Simulation summary

Compound & Space group & System & Functional & Remark & Calculated minimum vertical band gap [eV] & experiment \\
\hline
BeCdO$_{2}$ & #122 & +2% strain applied along the [100] axis & r2SCAN meta-GGA & - & 1.969 & - \\
ZrTiPtS$_{6}$ & #156 & - & r2SCAN meta-GGA & - & 0.561 & - \\
CaZn$_{2}$PI$_{3}$ & #6 & - & HSE06 hybrid DFT & - & 3.357 & - \\
cinnabar-type CdTe & - & - & DFT-LDA & doubtful: the gap is so narrow that the bands may be crossed or inverted & 0.153 & CdTe (F-43m): band gap 1.56 eV (0 K) \\
ordered MgZn$_{0.5}$Cd$_{0.5}$PtO$_{4}$ & #44 & - & HSE06 hybrid DFT & - & 2.708 & - \\
Li$_{10}$N$_{3}$Br & #187 & +1% isotropic strain within the (0001) plane & PBEsol+D3(BJ) & - & 1.753 & - \\
BeZn$_{3}$S$_{4}$ & #115 & - & DD-RSH-CAM & - & 4.550 & - \\
Ag$_{2}$MgI$_{4}$ & #111 & - & DD-PBE0 & - & 4.066 & - \\
Cu$_{2}$MgSnSSe$_{3}$ & #8 & lattice parameters set to Cu$_{2}$CdSnSSe$_{3}$ values & HSE06 hybrid DFT & - & 1.092 & - \\
chalcopyrite AgGaS$_{2}$ & #122 & - & PBE0 & - & 2.925 & band gap 2.58 eV \\
K$_{2}$Ti$_{2}$O$_{5}$ & #12 & - & DD-r²SCANH & - & 6.629 & - \\
ordered Ba$_{0.5}$Sr$_{0.5}$Se$_{0.5}$Te$_{0.5}$ & #160 & - & HISS & - & 3.259 & - \\
KYS2 & R-3m & - & PBE0-1/3 & - & 5.449 & - \\
SrCu$_{2}$SiSSe$_{3}$ & #1 & - & DD-r²SCANH & - & 2.448 & - \\
Cd$_{2}$HgSe$_{3}$ & #9 & - & TPSS & - & 0.218 & - \\
Ba$_{6}$SnS$_{8}$ & #225 & - & r2SCAN meta-GGA & - & 1.338 & - \\